In2PAs [P3m1, No. 156] (P3m1 ordering, 17% unlike pairs) was studied in r2SCAN+rVV10 (remark: doubtful: it includes the strain energy of another functional's geometry), where its formation energy equals -0.34 eV/atom. Within AM05, AgInTe2 [R3m] is found to have a D(E) averaged from about 0.2 eV below to about 0.2 eV above E_F of 0.196 states/eV per atom. Within DFT (PBE), H2PbFe2As2O10 [C2/m, No. 12] (FM) is found to have a cell volume per atom of 12.1 Å3/atom. Experimentally, H2PbFe2As2O10 (C2/m) has a volume of 11.50 Å³/atom (diffraction). Within DFT (PBE), Be5Pd [F-43m, No. 216] ((110) biaxial strain, ε = +1%) is found to have a D(E) averaged from about 0.2 eV below to about 0.2 eV above E_F of 0.156 states/eV per atom, a strain energy E_s of 1.943 meV atom⁻¹ and an average in-plane normal stress (+ tensile, − compressive) of 3.409 GPa. fcc Fe was studied in DFT (PBE) (remark: not the ground state), where its Debye temperature derived from elastic moduli equals 599.0 K. In the lab, Fe (Im-3m) shows a Debye temperature of 453 K (calorimetric, fitted to heat capacity curve). FePtGe2 [P21, No. 4] ((001) biaxial strain, ε = +2.4%) was studied in DFT (r2SCAN), where its theoretical E_g equals 0.00 eV. 2H-WSe2 (under +1.5% shear between [1-100] and [0001]) was studied in B3PW91, where its theoretical minimum vertical band gap equals 2.598 eV. As measured, unstrained WSe2 (P63/mmc) has a smallest direct gap of 1.62 eV (300 K, piezoreflectance). Ta2O5 [Pmmn] was studied in r2SCANh, where its theoretical E_g equals 3.41 eV. When Ta2O5 (phase not stated) is measured, the band gap is 4.2 eV (300 K). gamma-In2S3 [P-3m1] (+2% biaxial strain in the (0001) plane, other dimensions held) was studied in PET-OMat-S+D3(BJ) (machine-learned potential), where its strain energy E_s equals 8.336 meV atom⁻¹ and its average in-plane normal stress (+ tensile, − compressive) equals 2.843 GPa. Ti2HfCN2 [P3m1, No. 156] ((0001) biaxial strain, ε = +2.4%) was studied in RPBE, where its theoretical E_g equals 0.00 eV. defect chalcopyrite CdIn2Te4 [I-4] was studied in DFT (PBEsol), where its theoretical minimum vertical band gap equals 0.780 eV. Measurements on it find a smallest direct gap of 1.25 eV. SrCaRu2O6 [P4/mmm, No. 123] was studied in vdW-DF-cx, where its magnetization M equals 0.27 μ_B/atom. Within PET-OMat-S (machine-learned potential), ferruccite (NaBF4) [Cmcm, No. 63] ((001) biaxial strain, ε = +1%) is found to have a cell volume per atom of 12.8 Å3/atom. As measured, unstrained NaBF4 (Cmcm) has a volume of 12.11 Å³/atom (diffraction). Within PBE+D3(BJ), GaVS2Se2 [P2/m, No. 10] (under +1.8% shear between [010] and [100]) is found to have a magnetization M of 0.06 μ_B/atom. ZrNCl [R-3m, No. 166] ((0001) biaxial strain, ε = -1.5%) was studied in DFT (LDA), where its theoretical E_g equals 1.73 eV. In the lab, unstrained ZrNCl (R-3m) shows a band gap of 3.0 eV. Within PBE+D3(BJ), In6Ga2Se5S3 [P3m1] (+1.5% uniaxial strain along [1-100]) is found to have a directionally averaged hole effective mass (harmonic mean) of 0.147 mₑ, a strain energy E_s of 1.114 meV atom⁻¹ and a σ_uniaxial (tensile > 0) of 0.932 GPa. Ru3Ni [Pmmm, No. 47] was studied in PET-OMat-S (machine-learned potential), where its cell volume per atom equals 13.1 Å3/atom. In3GaAs4 [R3m, No. 160] was studied in LAK, where its theoretical E_g equals 0.39 eV. As measured, In3GaAs4 (alloy, F-43m) has a band gap of 0.57 eV (13 K, photoluminescence). Within DFT (PBEsol), InGaP2 [P3m1] is found to have a formation energy of -0.26 eV/atom. An isolated sheet of MoSSe (in-plane ε_xx = ε_yy = -1.5%) was studied in SCAN, where its conduction band minimum below the vacuum level equals 3.98 eV. Within WC, Co4B3 [C2/c, No. 15] is found to have a D(E) averaged from about 0.4 eV below to about 0.4 eV above E_F of 0.912 states/eV per atom. Al3PAs2 [P3m1, No. 156] was studied in DFT (PBE), where its CBM effective mass equals 0.33 mₑ. Within SCAN, InSbSeTe2 [P21/m, No. 11] (remark: doubtful: it includes the strain energy of another functional's geometry) is found to have a formation energy of -0.27 eV/atom. Within WC, FeCo9 [P-6m2] (at 6 GPa) is found to have a D(E) averaged from about 0.2 eV below to about 0.2 eV above E_F of 0.977 states/eV per atom, a spin polarization near the Fermi level of -49.11 % and a highest spin moment of any atom of 2.103 μ_B. MgGeNAs [P3m1, No. 156] (at the lattice parameters of MgGeNSb) was studied in DFT (PBEsol) (remark: without LO-TO splitting), where its highest Γ-point phonon frequency equals 652 cm-1. Cs4RuPtF12 [P-3m1] was studied in HSE06+D3(BJ), where its highest spin moment of any atom equals 1.241 μ_B. RuTe2 [Pa-3] was studied in HSE03, where its theoretical E_g equals 0.55 eV. In experiments on it, the band gap is 0.39 eV (single crystal, optical absorption). wüstite (FeO) ((001) biaxial strain, ε = +2%) was studied in DFT (r2SCAN), where its magnetization M equals 2.00 μ_B/atom. Within SevenNet-l3i5 (machine-learned potential), ScCu2InO4 [P-3m1, No. 164] is found to have an incompressibility of 126 GPa. PdBr2 [C2/c] was studied in PBE+D3(BJ) (remark: doubtful), where its static k value equals 7.4. Within DFT (LDA), MnGaSe2Br [P2/m, No. 10] (remark: not the ground state) is found to have a D(E) averaged from about 0.2 eV below to about 0.2 eV above E_F of 0.268 states/eV per atom, a spin polarization near the Fermi level of 19.65 % and a highest spin moment of any atom of 4.205 μ_B. MoN [P63/mmc] (-1% biaxial strain in the (0001) plane) was studied in revPBE, where its theoretical E_g equals 0.00 eV. Experimentally, unstrained MoN (hexagonal, ordered, P63mc) has a band gap of 0 eV (a metal, no gap).